DFT results

cubic Co4RuMo in No. 216 was studied in DFT-LDA, where its magnetic moment equals 0.3 Bohr magnetons per atom.
Within DFT-LDA, orthorhombic TiWSi2 in No. 31 ((010) biaxial strain, ε = -2.4%) is found to have a cell volume per atom of 14 Å^3/atom.
Within r2SCAN meta-GGA, orthorhombic W2NbTa in No. 47 ((001) biaxial strain, ε = +1.5%) is found to have a density of states N(E) averaged over approximately E_F ± 0.2 eV of 0.717 states/eV per atom, a Fermi-surface average of v_F of 6.516 10⁵ m/s, a strain energy per atom of 6.139 meV/atom and a mean in-plane stress σ_∥ (positive = tensile) of 4.021 GPa.
CdSnZn2Te4 in I-4 was studied in AM05, where its conduction-band effective mass equals 0.26 m_e.
tetragonal Pt4ScLa3 in No. 123 (constrained to the Ca3ScPt4 lattice) was studied in r2SCAN meta-GGA, where its bulk elastic modulus equals 161 GPa.
tetragonal Co4EuP3 in No. 123 was studied in r2SCAN meta-GGA, where its enthalpy of formation equals -0.8 eV atom⁻¹.
monoclinic Pb4Sn5Si in No. 8 was studied in BEEF-vdW, where its computed band gap equals 0.0 eV.
tetragonal PdMn in No. 123 (+1.5% [001] uniaxial strain) was studied in DFT (PBEsol), where its cell volume per atom equals 14 Å^3/atom. Experiment gives unstrained PdMn (P4/mmm) a volume of 14.84 Å³/atom (diffraction).
hexagonal Bi2CuAuBa2 in No. 187 (at p = 6 GPa) was studied in MS2, where its computed band gap equals 0.0 eV.
Within r2SCAN meta-GGA, rhombohedral Be2BaNa2F8 in No. 166 is found to have a cell volume per atom of 12 Å^3/atom.
Within optPBE-vdW, MnBr3 in R-3 (spins alternating (10-10) planes) is found to have a highest spin magnetic moment among all atomic sites of 3.660 μB and a ΔE vs. FM start of -89.00 meV per Mn atom.
orthorhombic BaSi2 (+1.5% biaxial strain in (010), no Poisson relaxation) was studied in DFT (PBEsol), where its computed band gap equals 0.7 eV. In experiments on unstrained BaSi2 (orthorhombic BaSi2 type, Pnma), the band gap is 1.3 eV (300 K, indirect).